Within r2SCAN meta-GGA, Y2Pd12BiSb [No. 139] is found to have a mean atomic volume of 17.0 Å^3/atom.
NbPt2 [Fd-3m] was studied in PET-OMat-S (machine-learned potential), where its mean atomic volume equals 16.8 Å^3/atom. Experiment gives NbPt2 (Immm) a volume of 15.60 Å³/atom (diffraction).
ordered SrSi0.5Ge0.5H6 [No. 166] (+1.2% equibiaxial strain in (0001)) was studied in DFT (PBEsol), where its me* equals 0.30 m_e.
anorpiment (As2S3) [P-1] (at 2 GPa) was studied in mTASK, where its calculated smallest valence-to-conduction band gap at the same k-point equals 2.756 eV. In the lab, As2S3 (phase not stated) at ambient pressure shows a smallest direct gap of 2.9 eV (single crystal, 10 K, strong direct-transition edge, optical absorption).
Within HSE06 hybrid DFT, AuCuO [No. 11] is found to have a calculated smallest valence-to-conduction band gap at the same k-point of 1.491 eV.
CaLaAu2Pb2 [P-3m1] was studied in DFT (PBEsol), where its ΔHf equals -0.63 eV per atom.
Within MS0, ordered Rb1.5K0.5CaPb [No. 6] (+1.5% equibiaxial strain in (100)) is found to have a calculated Eg of 0.00 eV.
Within TPSS, FeB [Cmcm] (+1.5% uniaxial strain along [010], other dimensions held) is found to have an average DOS within approximately ±0.2 eV of the Fermi level of 0.686 states/eV per atom, an average Fermi velocity of 3.094 10⁵ m/s, a spin polarization around the Fermi energy of -43.96 % and a largest local spin magnetic moment μ_spin of 1.565 Bohr magnetons. In the lab, unstrained FeB (Pnma) shows an ordered moment of 1.1 μB (for Fe, 4 K, magnetisation).